Simulation summary

* NbNiV2Si4 (Pmm2): GGA-PBEsol energy of formation -0.41 eV/atom
* hexagonal NbSTe (P-6m2, no. 187), lattice fixed to that of TiSTe: r²SCAN density of states within about 0.2 eV of the Fermi level 1.109 states/eV per atom
* ZrVN2 (P-3m1): GGA-PBEsol volume 10.3 Å³/atom
* orthorhombic Sn2Si3CGe4 (Imm2, no. 44), under biaxial strain of -1% in the (001) plane: GFN1-xTB (tight binding) volume 21.5 Å³/atom
* tetragonal ordered Mg0.5Hg0.5S (P-4m2, no. 115), lattice fixed to that of CdHgS2: PET-OMat-S (machine-learned potential) bulk modulus 39 GPa
* BaSr2Ti3O9 (P-3m1), +0.5% biaxial strain in the (0001) plane: r²SCAN lattice constant a 5.605 Å, lattice constant c 6.805 Å, density 5.383 g/cm³, mean distance to the nearest neighbour 2.133 Å, shortest distance from O to its first shell of neighbours 1.973 Å, longest distance from O to its first shell of neighbours 1.981 Å
* orthorhombic TaRuPtCo (Pmmm, no. 47), at a pressure of 7.5 GPa: r²SCAN volume 13.6 Å³/atom
* tetragonal SnSeN2S (I-4m2, no. 119), uniaxial strain ε = -1% along [110]: PET-MAD-S 1.6 (machine-learned potential) volume 15.4 Å³/atom
* trigonal In3AlGa2P6 (P31m, no. 157), under biaxial strain of +2% in the (0001) plane: r2SCAN+D3(BJ) (remark: without LO-TO splitting) top optical phonon 413 cm-1
* cubic YPdIn (F-43m, no. 216): r²SCAN volume 24.5 Å³/atom
* monoclinic ScGa2AlO6 (Cm, no. 8), at a pressure of 5 GPa: LDA (remark: doubtful) hole mass (harmonic mean over directions) 2.384 m_e
* tetragonal LaLuGa2O6 (I-42m, no. 121): SevenNet-l3i5 (machine-learned potential) volume 11.5 Å³/atom
* monoclinic Ga5AlN6 (Cm, no. 8), under biaxial strain of +4.5% in the (100) plane, other dimensions fixed: GFN1-xTB (tight binding) energy relative to the unstrained cell 34.27 meV/atom, mean in-plane stress, positive in tension 8.601 GPa
* Mg2PCl (R3m): PBE+D3(BJ) shear modulus (Hill average) 10.76 GPa, Young's modulus (Hill average) 29.20 GPa, elastic constant C11 73.10 GPa, elastic constant C12 44.34 GPa, elastic constant C13 19.53 GPa
* orthorhombic GeS (Pnma), +2.4% biaxial strain in the (100) plane, other dimensions held: rev-vdW-DF2 energy relative to the unstrained cell 6.915 meV/atom, mean in-plane stress, positive in tension 2.211 GPa
* hexagonal Hf3Si3N8 (P-6, no. 174): HSEsol calculated smallest direct gap 3.392 eV
* η2-AlCu: SevenNet-0 (machine-learned potential) energy of formation -0.23 eV/atom; vs measured: formation enthalpy = -39.9 kJ/mol (η2)
* hexagonal NbSiC2 (P63mc, no. 186): GGA-PBE volume 12.4 Å³/atom
* orthorhombic ordered NiGe0.25Si0.75 (Amm2, no. 38), under biaxial strain of +0.75% in the (001) plane: GFN1-xTB (tight binding) volume 13.5 Å³/atom
* tetragonal CuGeO2 (P4/nmm, no. 129): rev-vdW-DF2 volume 13.4 Å³/atom
* Sc2GaAl3N6 (Cm), -1% uniaxial strain along [001]: SevenNet-l3i5 (machine-learned potential) energy relative to the unstrained cell 0.720 meV/atom, uniaxial stress, positive in tension -1.904 GPa
* tetragonal Zn3P2, uniaxial strain ε = -0.8% along [100]: GGA-PBE lattice constant c 11.46 Å, density 4.581 g/cm³, mean distance to the nearest neighbour 2.365 Å, shortest distance from Zn to its first shell of neighbours 2.332 Å, longest distance from Zn to its first shell of neighbours 2.610 Å, mean transverse strain 0.204 %; vs measured: unstrained Zn3P2 (D5_9 type, P42/nmc): a = 8.12, c = 11.47 Å; unstrained Zn3P2 (tetragonal, P42/nmc): density = 4.55 g/cm³ (286 K)
* monoclinic ordered Sc0.5Al0.5N (C2/m, no. 12): PET-OMAD-S (machine-learned potential) energy of formation -1.66 eV/atom
* orthorhombic SrSnS3 (Pnma, no. 62), uniaxial strain ε = +1.5% along [100]: GGA-PBEsol hole mass (harmonic mean over directions) 0.810 m_e, energy relative to the unstrained cell 0.650 meV/atom, uniaxial stress, positive in tension 0.690 GPa
* trigonal Sc2GaN3 (P3m1, no. 156), ordered P3m1 structure with 17% unlike-atom pairs: GW (G₀W₀@PBE) calculated band gap 3.24 eV
* orthorhombic PdMn2O4 (Pbam, no. 55): PBE+U net moment 0.00 μB/atom
* monoclinic ordered Mg0.5CdHg0.5CuO3 (Cm, no. 8): r²SCAN net moment 0.17 μB/atom
* In4Ga2Sb3As3 (P-4m2), +1% uniaxial strain along [110]: GGA-PBE energy relative to the unstrained cell 0.312 meV/atom, uniaxial stress, positive in tension 0.390 GPa
* trigonal LiNbO3, under biaxial strain of -1.5% in the (10-10) plane: GGA-PBEsol lowest optical phonon at the zone centre (negative if imaginary) 149.3 cm⁻¹, mean electronic relative permittivity 5.544, long-wavelength refractive index (mean over directions) 2.354; vs measured: unstrained LiNbO3 (R3c): electronic permittivity = 4.5 (single crystal, at 1060 nm, square of refractive index at 1.06 um), refractive index = 2.27 (at 700 nm)
* rhombohedral MgGePAs (R3m, no. 160): PET-MAD-S 1.6 (machine-learned potential) energy of formation -0.19 eV/atom
* Pb4ZrO6 (R-3c): r²SCAN mean electron mass 0.57 m_e
* L12 Fe3Ga (Pm-3m, no. 221), ferromagnetic configuration: GGA-PBE density of states within about 0.4 eV of the Fermi level 0.593 states/eV per atom, spin polarisation near the Fermi level -36.19 %, largest spin moment on one atom 2.372 μB; vs measured: Fe3Ga (Fm-3m): ordered moment = 2.5 μB (for Fe)